Within r2SCAN, zinc-blende CdS is found to have a volume of 25 Å³/atom. Experimentally, it has a volume of 24.81 Å³/atom (diffraction).